Calculated properties

[r²SCAN+rVV10] YbIBr in P3m1: mean atomic volume = 35 Å3/atom
[r²SCAN+rVV10] Ac2CuSnO6 in P21/c, No. 14: maximum on-site magnetic moment = 0.52 μ_B, μ_0M_s = 0.00 T, ferromagnetic stabilization energy relative to the lowest competing magnetic order = -101 meV per magnetic atom
[r2SCAN] LiAgMnS2 in Fdd2, No. 43: largest altermagnetic band splitting = 0.24 eV, average altermagnetic spin splitting = 0.047 eV, E(lowest non-altermagnetic order) − E(lowest altermagnetic order) = 50.1 meV per magnetic atom
[r²SCAN+rVV10] MnO(SeO3) in P21/m, No. 11: mean atomic volume = 12 Å3/atom; vs measured: MnO(SeO3) (Pnma): volume 13.39 Å³/atom (diffraction)
[r2SCAN] RbOH·H2O in Cmc21, No. 36: ρ = 2.91 g/cm³, E_compound − E_competing phases = -24 meV/atom, cohesive energy = 3.53 eV/atom
[r²SCAN+rVV10] Te2S7 in C2, No. 5: mean atomic volume = 27 Å3/atom
[r²SCAN+rVV10] MnBe2P2 in Ibam, No. 72: enthalpy of formation = -0.3 eV/atom
[DD-r²SCANH with spin-orbit coupling] RbAuF2 in I4/mcm, No. 140: computed band gap Eg = 4.6 eV
[r2SCAN] Gd2MgGe2 in P4/mbm, No. 127: net spin moment = 0.0 μB per atom
[time-dependent r²SCAN] Sr2ZrNbO6 in P21/c, No. 14: energy of the dominant peak in the electron energy-loss spectrum from time-dependent DFT = 29.6 eV
[PBE] Cu5Si2S7 in C2, No. 5: mean atomic volume = 18 Å3/atom; vs measured: Cu5Si2S7 (Cc): volume 17.54 Å³/atom (diffraction)
[PBE] Mn2VF6 in P42/mnm, No. 136: ρ = 3.83 g/cm³, E_compound − E_competing phases = 73 meV/atom, cohesive energy = 4.61 eV/atom
[r2SCAN] Cu3VO5Cl in Cm, No. 8: mean atomic volume = 15 Å3/atom
[PBE] MoAl3 in C2/m: mean atomic volume = 15 Å3/atom; vs measured: MoAl3 (Cm): volume 15.11 Å³/atom (diffraction)
[r²SCAN+rVV10] TlCu(SO4)(OH) in P21/m, No. 11: B0 = 45 GPa
[r2SCAN] UTaN3 in Cmcm, No. 63: mean atomic volume = 12 Å3/atom
[r²SCAN+rVV10] RbTaCl6 in Fm-3m, No. 225: enthalpy of formation = -1.8 eV/atom; vs measured: RbTaCl6 (phase not stated): formation enthalpy -1363.9 kJ/mol, or -1.767 eV/atom (single crystal, 298 K)
[PBE] ScMoF6 in P4/mmm, No. 123: ρ = 3.11 g/cm³, E_compound − E_competing phases = 7 meV/atom, cohesive energy = 5.27 eV/atom
[HSE06] SrCd(CO3)2 in R-3, No. 148: computed Eg (direct) = 6.09 eV
[r2SCAN] Li2RhH6 in Fm-3m, No. 225: mean atomic volume = 7 Å3/atom
[HSE06] CaBiO2I in Cmcm, No. 63: computed Eg (direct) = 4.18 eV
[PBE] Pd5Sn3 in Pbam: net spin moment = 0.0 μB per atom
[PBE] MgAgGe in P4/nmm, No. 129: ρ = 5.82 g/cm³, E_compound − E_competing phases = 62 meV/atom, cohesive energy = 2.69 eV/atom, density of states at the Fermi level = 0.31 per eV per atom
[HSE06] calcium fluorotitanate in Fm-3m, No. 225: computed Eg (direct) = 7.13 eV, ρ = 2.38 g/cm³
[r2SCAN] ReB in P-6m2: net spin moment = 0.0 μB per atom
[r2SCAN] Ni4BeBH2 in I422, No. 97: net spin moment = 0.0 μB per atom
[HSE06] Na2LaBiS4 in C2, No. 5: computed band gap Eg = 1.9 eV
[PBE] La4PdO7 in C2/m, No. 12: enthalpy of formation = -2.9 eV/atom
[an optimally tuned hybrid (PBE-based)] RbBiHf2O6 in R3, No. 146: tuned fraction of short-range exact exchange = 24.3 %, WF spread Ω for the orbital used to tune the hybrid = 1.42 Å²
[HSE06] MnO2 in I4/m: computed band gap Eg = 3.1 eV; vs measured: band gap 1.3 eV (α)
[r2SCAN] Ba3Zr2Os2O12 in Pn-3m, No. 224: ferromagnetic stabilization energy relative to the lowest competing magnetic order = -120 meV per magnetic atom
[r2SCAN] Na4SeS in P4/mmm, No. 123: ρ = 2.30 g/cm³, E_compound − E_competing phases = 4 meV/atom, cohesive energy = 2.90 eV/atom